r2SCAN predicts that YGaS2 in #160 has a calculated Kane energy E_P of the lowest direct interband transition of 1.30 eV.
r2SCAN gives ilmenite NaBiO3 in R-3 an atomic volume of 14.3 Å³/atom. Measurements on NaBiO3 (R-3) find a volume of 14.31 Å³/atom (diffraction).
r²SCAN+rVV10 gives HF·H2O in P3 a magnetic moment per atom of 0.00 μB per atom.
r2SCAN predicts that LiCoAs in #129 has a highest magnetic moment on any atom of 0.84 μB, a saturation magnetic polarisation J_s of 0.00 T, a modulus of the electron spin polarization P(E_F) of 0.0 % and a lowest energy among non-FM spin configurations, referenced to FM of -16 meV per magnetic atom.